According to PBEsol, Ba<sub>2</sub>H<sub>3</sub>NO<sub>6</sub> [P-62m, hexagonal] has a formation energy of -1.63 eV/atom. As measured, Bi8Te9 (R-3m) has a formation enthalpy of -286.9 kJ/mol (powder, 298 K, EMF of concentration cells). At the PBE+D3(BJ) level, Bi<sub>8</sub>Te<sub>9</sub> [R-3m, rhombohedral] shows a formation energy of -0.21 eV/atom. According to PBEsol, SiC<sub>3</sub>O<sub>8</sub> [C2, monoclinic] has a formation energy of -1.41 eV/atom. At the SCAN level, ReMoS<sub>2</sub>Se<sub>2</sub> [P3m1, trigonal] (remark: doubtful: it includes the strain energy of another functional's geometry) shows a formation energy of -0.48 eV/atom. According to LDA, ordered NaTa<sub>0.5</sub>Nb<sub>0.5</sub>O<sub>3</sub> [R-3, rhombohedral] has a formation energy of -2.94 eV/atom. At the SevenNet-l3i5+D3(BJ) (machine-learned potential) level, Hf<sub>2</sub>N<sub>2</sub>O [P2, monoclinic] shows a formation energy of -2.28 eV/atom. According to PBE, BiGaN2 [P3m1] has a formation energy of 0.40 eV/atom. According to PBEsol, half-Heusler ThPtSn has a formation energy of -1.06 eV/atom.